Computed values

formula; symmetry; system; functional; remark; result; lab value
Cl6CsKPb2; P4/mmm; -; PET-OMat-S+D3(BJ) (machine-learned potential); -; lowest optical phonon frequency at Γ (imaginary shown as negative) -55.32 cm^-1; -
AlAsB2P2; P3m1; +1% biaxial strain parallel to (10-10); PBEsol; -; V/N 14.7 Å^3/atom; -
cubic double perovskite Ba2BiO6Ta; -; +0.5% biaxial strain parallel to (110); PET-OMat-S (machine-learned potential); -; "strain energy per atom 0.526 meV/atom; mean in-plane stress (negative in compression) 1.009 GPa"; -
AlSb (aluminum antimonide); -; -; LDA; -; V/N 28.8 Å^3/atom; volume 28.86 Å³/atom (diffraction)
C40 niobium disilicide; P6422; -; r2SCAN+rVV10; doubtful: it includes the strain energy of another functional's geometry; formation energy -0.55 eV per atom; formation enthalpy -32.1 kcal/mol (298 K)
FGe2N; Aem2; under 1.5 GPa pressure; rev-vdW-DF2; -; "first-shell Ge bond distance (max.) 2.054 Å; ΔV/V -2.577 %"; -
AlCoPtTi; P4mm; constrained to the TiRuPtAl lattice; LDA; -; net magnetic moment μ 0.00 μB/atom; -
CaF2 (calcium fluoride); Pmc21; -; PBE+D4; -; E − E_fluorite 207.9 meV/atom; -
Co3MoRu3Ta; P4mm; -; MACE-MPA-0 (machine-learned potential); -; formation energy -0.06 eV per atom; -
SiO2 (silicon dioxide); Cc; uniaxial strain ε = +3% along [010]; RPBE; doubtful; hole conductivity effective mass (directional harmonic mean) 2.100 m_e; -
CsCl-type cobalt aluminide; -; -; LDA; -; "density of states within about 0.2 eV of the Fermi energy 0.435 states/eV per atom; average Fermi velocity 3.239 10⁵ m/s"; -
AsGaInP; Cm; -0.75% biaxial strain parallel to (001); PBEsol+D3; -; V/N 23.8 Å^3/atom; -